When the (121) surface plane of orthorhombic LuAlO₃ is calculated with DFT-r2SCAN, the ionization energy is 6.62 eV.

When the (101̄4) surface plane of rhombohedral Ge1 La2 Mg1 O6 in R3̄ is calculated with DFT-r2SCAN, the ionization energy is 6.32 eV.

When the (100) surface of SnSbSe in C2/m is calculated with r2SCAN+rVV10, the ionization energy is 4.93 eV.

We ran r2SCAN+rVV10 on the (010) surface plane of dittmarite-type KMgPO₄·H₂O and found that its ionization energy is 4.89 eV.

We ran r2SCAN+rVV10 on the (010) surface of PdSe4S2I2 in P-1 and found that its ionization energy is 5.70 eV.

We ran DFT-r2SCAN on the (011) surface plane of monoclinic thallium bismuth fluoride TlBi₂F₇ in P2₁/c and found that its ionization energy is 7.45 eV.

We ran r2SCAN+rVV10 on the (011) surface plane of orthorhombic As4 S3 in Pnma and found that its ionization energy is 5.88 eV.

When the (001) surface plane of orthorhombic magnesium aluminum hydride MgAlH₅ in C222₁ is calculated with DFT-r2SCAN, the ionization energy is 6.42 eV.

We ran r2SCAN+rVV10 on the (110) surface plane of suolunite (Ca₂Si₂O₅(OH)₂·H₂O) and found that its ionization energy is 5.39 eV.

When the (101̄2) surface plane of hexagonal calcium copper phosphide CaCuP in P6₃/mmc is calculated with DFT-r2SCAN, the ionization energy is 3.23 eV.

When the (101̄1) surface plane of trigonal Ca2 Cl1 H3 in P3̄m1 is calculated with DFT-r2SCAN, the ionization energy is 3.99 eV.

We ran DFT-r2SCAN on the (101) surface plane of orthorhombic BaCaSn intermetallic in Pnma and found that its ionization energy is 2.56 eV.

We ran DFT-r2SCAN on the (21-34) surface of La3YO6 in R-3 and found that its ionization energy is 4.26 eV.

When the (100) surface plane of orthorhombic F1 K1 S2 Zr1 in Pnma is calculated with r2SCAN+rVV10, the ionization energy is 3.49 eV.

When the (110) surface plane of orthorhombic Ge1 Se2 in Ibam is calculated with r2SCAN+rVV10, the ionization energy is 6.03 eV.

When the (0001) surface plane of 1T-ZrS₂ is calculated with DFT-r2SCAN, the ionization energy is 6.79 eV. Measurements on ZrS2 (P-3m1) find an ionisation energy of 6.9 eV (single crystal, (001) face, photoemission threshold).

When the (001) surface plane of tetragonal strontium hafnium oxide Sr₄Hf₃O₁₀ in I4/mmm is calculated with DFT-r2SCAN, the ionization energy is 4.72 eV.

We ran DFT-r2SCAN on the (100) surface plane of monoclinic calcium zirconium oxide Ca₂Zr₃O₈ in C2/m and found that its ionization energy is 4.63 eV.

We ran r2SCAN+rVV10 on the (100) surface plane of monoclinic Bi1 Ge1 Se1 in C2/m and found that its ionization energy is 4.42 eV.

When the (101̄4) surface plane of rhombohedral sodium indium oxide NaInO₂ in R3̄m is calculated with DFT-r2SCAN, the ionization energy is 5.27 eV.

When the (0001) surface of MnSb2O6 in P-31m is calculated with r2SCAN+U, the ionization energy is 6.45 eV.

We ran r2SCAN+rVV10 on the (112̄0) surface plane of rhombohedral ordered Cd₀.₈Zn₀.₂Te in R3m and found that its ionization energy is 5.51 eV.

When the (010) surface plane of monoclinic Ag2 Hg1 S2 Se2 Sn1 in Pc is calculated with r2SCAN+rVV10, the ionization energy is 5.47 eV.

We ran r2SCAN+rVV10 on the (011) surface of Mg(NH3)2Cl2 in Imma and found that its ionization energy is 6.44 eV.